Computed values

orthorhombic TiZn2O4 (space group Imma, No. 74)
functional: HSE06 hybrid DFT
density: 5.312 g/cm³
average nearest-neighbor distance: 1.969 Å
cell parameter a: 5.904 Å
lattice parameter b: 5.960 Å
unit-cell edge length c: 8.620 Å
average distance from the Ti site to its 6 nearest neighbors: 1.968 Å
measured: TiZn2O4 (spinel, Fd-3m): density 5.12 g/cm³

orthorhombic Ga2Te3 (space group Imm2, No. 44)
functional: r2SCAN meta-GGA
density: 5.373 g/cm³
average nearest-neighbor distance: 2.599 Å
cell parameter a: 4.185 Å
lattice parameter b: 12.64 Å
unit-cell edge length c: 6.102 Å
mean first-shell distance ⟨R⟩ for the Te site: 2.646 Å
measured: Ga2Te3 (cubic, F-43m): density 5.57 g/cm³ (298 K)

trigonal Mg4HgCdS6 (space group P3m1, No. 156)
functional: HSE06 hybrid DFT
density: 3.518 g/cm³
average nearest-neighbor distance: 2.475 Å
cell parameter a: 4.083 Å
unit-cell edge length c: 19.70 Å
average distance from the Mg site to its 4 nearest neighbors: 2.466 Å

monoclinic Al2In2PSbAs2 (space group Pm, No. 6)
functional: HSE06 hybrid DFT
density: 4.623 g/cm³
average nearest-neighbor distance: 2.508 Å
cell parameter a: 5.951 Å
lattice parameter b: 4.220 Å
unit-cell edge length c: 8.383 Å
interaxial angle β in the conventional cell: 90.02 deg

trigonal AlW2HfN4 (space group P3m1, No. 156)
functional: r2SCAN meta-GGA
density: 10.85 g/cm³
average nearest-neighbor distance: 1.957 Å
cell parameter a: 3.057 Å
unit-cell edge length c: 11.90 Å
average distance from the Hf site to its 4 nearest neighbors: 2.057 Å

tetragonal Bi2GaBaLi (space group I-4m2, No. 119)
functional: r2SCAN meta-GGA
density: 7.011 g/cm³
average nearest-neighbor distance: 3.043 Å
cell parameter a: 4.565 Å
unit-cell edge length c: 14.37 Å
average distance from the Ga site to its 8 nearest neighbors: 3.051 Å

Ca2HgNBi (space group P4/mmm)
functional: DFT (PBEsol)
density: 7.704 g/cm³
average nearest-neighbor distance: 2.562 Å
cell parameter a: 4.852 Å
unit-cell edge length c: 4.612 Å
average distance from the Bi site to its 12 nearest neighbors: 3.375 Å

cubic AlCuRh2 (space group Fm-3m, No. 225)
functional: r2SCAN meta-GGA
density: 9.495 g/cm³
average nearest-neighbor distance: 2.563 Å
cell parameter a: 5.918 Å
average distance from the Al site to its 8 nearest neighbors: 2.563 Å

monoclinic MoTiNb2 (space group C2/m, No. 12)
functional: r2SCAN meta-GGA
density: 8.062 g/cm³
average nearest-neighbor distance: 2.695 Å
cell parameter a: 5.390 Å
lattice parameter b: 9.326 Å
unit-cell edge length c: 2.844 Å
interaxial angle β in the conventional cell: 108.3 deg

orthorhombic V3Ta3Se4 (space group Amm2, No. 38)
functional: r2SCAN+rVV10
density: 9.385 g/cm³
average nearest-neighbor distance: 2.602 Å
cell parameter a: 4.622 Å
lattice parameter b: 4.622 Å
unit-cell edge length c: 16.76 Å
mean interatomic distance between tantalum and its 10 nearest neighbouring atoms: 2.788 Å

monoclinic GaAlLu2N4 (space group C2/m, No. 12)
functional: r2SCAN meta-GGA
density: 9.413 g/cm³
average nearest-neighbor distance: 2.181 Å
cell parameter a: 10.30 Å
lattice parameter b: 3.179 Å
unit-cell edge length c: 5.507 Å
interaxial angle β in the conventional cell: 100.4 deg

orthorhombic PbSi5C6 (space group Pmm2, No. 25)
functional: r2SCAN meta-GGA
density: 5.098 g/cm³
average nearest-neighbor distance: 1.911 Å
cell parameter a: 3.169 Å
lattice parameter b: 9.587 Å
unit-cell edge length c: 4.500 Å
average distance from the Pb site to its 4 nearest neighbors: 2.206 Å

tetragonal NbZrSi2As2 (space group P4mm, No. 99)
functional: r2SCAN meta-GGA
density: 6.305 g/cm³
average nearest-neighbor distance: 2.651 Å
cell parameter a: 3.551 Å
unit-cell edge length c: 8.147 Å
average distance from the Zr site to its 9 nearest neighbors: 2.792 Å

ZrHfRu2 (space group Fm-3m)
functional: r2SCAN meta-GGA
density: 11.46 g/cm³
average nearest-neighbor distance: 2.811 Å
cell parameter a: 6.491 Å
average distance from the Hf site to its 8 nearest neighbors: 2.811 Å

monoclinic NiCoV10 (space group C2/m, No. 12)
functional: r2SCAN meta-GGA
density: 6.869 g/cm³
average nearest-neighbor distance: 2.503 Å
cell parameter a: 5.948 Å
lattice parameter b: 8.310 Å
unit-cell edge length c: 6.313 Å
interaxial angle β in the conventional cell: 103.7 deg

rhombohedral KBrF6 (space group R-3, No. 148)
functional: r2SCAN meta-GGA
density: 3.288 g/cm³
average nearest-neighbor distance: 2.005 Å
cell parameter a: 7.480 Å
unit-cell edge length c: 7.285 Å
average distance from the Br site to its 6 nearest neighbors: 1.880 Å
measured: a = 7.445, c = 7.287 Å (K[AsF6] type, single crystal, 100 K, single-crystal XRD)